Simulation summary

La2SeSAt2 (space group Cm, monoclinic) by r2SCAN+D3(BJ) -> atomic volume 37.7 A^3/atom
AlIn3P3Sb (space group Pmm2, orthorhombic) by PET-OMat-S (machine-learned potential) -> atomic volume 27.2 A^3/atom
PbGe9 (space group R3m) by HSE06 -> atomic volume 24.6 A^3/atom
AlZnPO (space group Pca21, orthorhombic) by MACE-MPA-0 (machine-learned potential) -> atomic volume 15.7 A^3/atom
Al2NP (space group R3m), -1.2% biaxial strain in the (0001) plane by vdW-DF-C09 -> atomic volume 15.0 A^3/atom
SrAg2Te2 (space group P-3m1) by MS2 -> atomic volume 28.4 A^3/atom
V5Ge (space group Cmmm), at 5 GPa by r2SCAN -> atomic volume 13.0 A^3/atom
ZrHgCu2Se2Te2 (space group Fmm2, orthorhombic), -1% biaxial strain in the (100) plane by HSE06 -> atomic volume 27.4 A^3/atom
CaCuF4 (space group P21/c) by r2SCAN -> atomic volume 13.6 A^3/atom; vs lab value: CaCuF4 (I4/mcm): volume = 12.43 Å³/atom (diffraction)
Ru2Pt (space group P63/mmc) by r2SCAN+SOC -> atomic volume 14.1 A^3/atom
PbZr2GeS6Se2 (space group Cm, monoclinic), -0.5% biaxial strain in the (100) plane by rVV10 -> atomic volume 24.3 A^3/atom
SrCu2Ga3 (space group P6/mmm) by vdW-DF3-opt1 -> atomic volume 17.3 A^3/atom
Cs2KAlCl6 (space group Fm-3m) by r2SCAN -> atomic volume 30.1 A^3/atom
AlTa3C2 MAX phase, +0.5% uniaxial strain along [1-100] by HSE06 -> atomic volume 13.2 A^3/atom; vs lab value: unstrained AlTa3C2 (P63/mmc): volume = 13.32 Å³/atom (293 K, diffraction)
Mg3Zn2Se2Te3 (space group R3m) by PET-OMat-S (machine-learned potential) -> atomic volume 29.7 A^3/atom
AlGaAsSb (space group R3m) by r2SCAN -> atomic volume 26.1 A^3/atom
Tl2LiYI6 (space group Fm-3m) by N12 -> atomic volume 40.0 A^3/atom
Mg3LiGe8 (space group R-3m, rhombohedral) by vdW-DF2 -> atomic volume 22.9 A^3/atom
Ba2BO3Br (space group P321, trigonal) by PBEsol -> atomic volume 24.2 A^3/atom
Ru5Ta (space group Cmmm, orthorhombic) by MS-B86bl -> atomic volume 14.2 A^3/atom
NbTi (space group Fd-3m, cubic) by TM -> atomic volume 17.4 A^3/atom
ZnPt2CaSr (space group Imm2, orthorhombic) by HSE06 -> atomic volume 22.4 A^3/atom
D022 Ni3V (space group I4/mmm, tetragonal), +0.75% biaxial strain in the (001) plane by r2SCAN+rVV10 -> atomic volume 10.8 A^3/atom; vs lab value: unstrained Ni3V (I4/mmm): volume = 11.31 Å³/atom (diffraction)
GaInScN3 (space group P3m1, trigonal), -0.75% uniaxial strain along [0001] by TM -> atomic volume 11.2 A^3/atom